We ran HSE06 on HfTi3P4 (Pm-3m) and found that its density of states within about 0.2 eV of the Fermi level is 0.530 states/eV per atom. We ran PBEsol on ZrTa2C (Cmmm) (-1% biaxial strain in the (001) plane) (remark: without LO-TO splitting) and found that its highest zone-center phonon frequency is 751 cm⁻¹. When Rb2TeS2 (Cmc2_1) (+2% biaxial strain parallel to (001)) is calculated with PBEsol, the energy relative to the unstrained cell is 3.204 meV/atom and the mean in-plane stress, positive in tension is 0.802 GPa. When ZnCu2I4 (I-42m) (uniaxial [100] strain of +1%) is calculated with PBEsol, the computed smallest direct gap is 1.658 eV. As measured, ZnCu2I4 (I-42m) has a band gap of 3.1 eV (film, optical absorption). When SnMgPb2Se4 (P2/m) is calculated with PET-OMAD-S (machine-learned potential) (remark: without LO-TO splitting), the highest zone-center phonon frequency is 180 cm⁻¹. We ran PBEsol+SOC on full-Heusler AlFe2Ta (+0.8% biaxial strain parallel to (110)) (remark: doubtful: the gap is so narrow that the bands may be crossed or inverted) and found that its computed smallest direct gap is 0.105 eV. When ordered Cs0.25K0.25Rb0.5MgSb (I4mm) is calculated with PBEsol, the volume is 33.4 Å³ per atom. We ran r2SCAN on Na2CaHfTe4 (P2/m) (at 8 GPa) and found that its lowest optical phonon at the zone centre (negative if imaginary) is 51.41 cm⁻¹.